Computed values

vacancy-ordered double perovskite cesium zirconium chloride by HSE06 => computed bandgap energy 4.95 eV; vs expt.: Cs2ZrCl6 (Fm-3m): optical gap 4.77 eV (nanostructure, UV-visible absorption onset)
tetragonal Zn2GeS4 [I-42m] by r²SCAN => computed bandgap energy 2.95 eV